DFT results

r2SCAN run on Ta3Co (space group Pm-3n) finished: highest spin moment in any atom-centred sphere = 0.94 Bohr magnetons, energy by which the best altermagnetic configuration is favored over the best non-altermagnetic one = -15 meV per magnetic atom
r2SCAN run on Sc6CoCu (space group I4/mmm) finished: highest spin moment in any atom-centred sphere = 1.39 Bohr magnetons
r2SCAN+rVV10 run on C4H8CuN4O8 (space group C2/c) finished: highest spin moment in any atom-centred sphere = 0.70 Bohr magnetons, avg. spin splitting (VBM − 1 eV to VBM) = 0.012 eV, avg. spin splitting (CBM to CBM + 1 eV) = 0.005 eV, energy by which the best altermagnetic configuration is favored over the best non-altermagnetic one = 0.0 meV per magnetic atom
r2SCAN+U run on CrB2O4 (space group C2/c) finished: highest spin moment in any atom-centred sphere = 3.14 Bohr magnetons
r2SCAN run on WCoPt2 (space group #139) finished: highest spin moment in any atom-centred sphere = 1.72 Bohr magnetons
r2SCAN+U run on InGeMoO6 (space group #102) finished: highest spin moment in any atom-centred sphere = 0.56 Bohr magnetons, avg. spin splitting (VBM − 1 eV to VBM) = 0.037 eV, avg. spin splitting (CBM to CBM + 1 eV) = 0.10 eV, energy by which the best altermagnetic configuration is favored over the best non-altermagnetic one = 2.5 meV per magnetic atom
r2SCAN+U run on Na2CuNiF6 (space group #14) finished: highest spin moment in any atom-centred sphere = 1.73 Bohr magnetons, avg. spin splitting (VBM − 1 eV to VBM) = 0.008 eV, avg. spin splitting (CBM to CBM + 1 eV) = 0.002 eV, energy by which the best altermagnetic configuration is favored over the best non-altermagnetic one = 0.6 meV per magnetic atom
r2SCAN+U run on CrTiO3(OH) (space group Pmc21) finished: highest spin moment in any atom-centred sphere = 2.39 Bohr magnetons, energy by which the best altermagnetic configuration is favored over the best non-altermagnetic one = -5.6 meV per magnetic atom
r2SCAN run on spinel Co2MnS4 finished: highest spin moment in any atom-centred sphere = 3.90 Bohr magnetons
r2SCAN+U run on Sr2ZrMoO6 (space group P21/c) finished: highest spin moment in any atom-centred sphere = 1.09 Bohr magnetons, energy by which the best altermagnetic configuration is favored over the best non-altermagnetic one = -21 meV per magnetic atom
r2SCAN run on CrCu5Ga2 (space group #123) finished: highest spin moment in any atom-centred sphere = 3.33 Bohr magnetons
r2SCAN+U run on copper diselenite (space group #14) finished: highest spin moment in any atom-centred sphere = 0.73 Bohr magnetons, energy by which the best altermagnetic configuration is favored over the best non-altermagnetic one = -1.0 meV per magnetic atom [experimental value: CuSe2O5 (monoclinic, C2/c): ordered moment 0.52 μB (single crystal, for Cu, 6 K, single-crystal neutron diffraction)]